MACE-MPA-0 (machine-learned potential) run on ScBiAl2O6 [P4/mmm] finished: lowest optical phonon at the zone centre (negative if imaginary) = -252.3 cm⁻¹
PET-MAD-S 1.6+D3(BJ) (machine-learned potential) run on WZ aluminum arsenide finished: volume = 22.6 Å³ per atom [measured: AlAs (F-43m): volume 22.67 Å³/atom (diffraction)]
BLYP run on SrHfTe6, free-standing 2D crystal, +1% biaxial strain in its plane (remark: doubtful) finished: work function = 5.33 eV
PET-OMat-S (machine-learned potential) run on ordered CdS0.5Se0.25Te0.25 [R3m], -2% biaxial strain in the (0001) plane finished: volume = 28.8 Å³ per atom
PET-OMat-S (machine-learned potential) run on fcc copper finished: shear modulus (Hill average) = 48.88 GPa, Young's modulus (Hill average) = 131.8 GPa, Poisson's ratio (Hill average) = 0.349, longitudinal speed of sound in a polycrystal = 4.846 km/s, transverse speed of sound in a polycrystal = 2.336 km/s, elastic Debye temperature = 343.6 K [measured: shear modulus 48 GPa (polycrystal, 293 K), Young's modulus 120 GPa (fcc), Poisson's ratio 0.33 (polycrystal, cast), longitudinal speed of sound 4.66 km/s (sheet, grade M-1, acoustic wave velocities), transverse speed of sound 2.31 km/s (298 K, isotropic medium value), Debye temperature 344 K (calorimetric, limit T to 0 K)]
DFT-PBE run on Y2AlInN4 [R3m] finished: mean electron mass = 0.36 electron masses
DFT-PBEsol run on ordered Na0.5Li0.5CuSe [P4mm], -1.5% uniaxial strain along [001] (remark: without LO-TO splitting) finished: top optical phonon = 217 cm⁻¹
PBE+D3(BJ) run on ordered Cd0.5Zn0.5S0.5Se0.5 [Pmm2], at 0.5 GPa finished: mean electron mass = 0.11 electron masses
DFT-r2SCAN run on ZnGeTi2O6 [R3], -3% biaxial strain in the (0001) plane finished: calculated band gap = 1.21 eV
DFT-r2SCAN run on LaRu4P12 [Im-3], -2.4% biaxial strain in the (111) plane finished: density of states within about 0.4 eV of the Fermi level = 0.188 states/eV per atom, energy relative to the unstrained cell = 21.37 meV/atom, mean in-plane stress, positive in tension = -9.502 GPa
DFT-PBEsol run on Ni6Ge2P [P-62m], at 4 GPa finished: volume = 11.1 Å³ per atom
PBE+U run on Ni3PF12 [Im-3m] finished: lattice constant a = 7.627 Å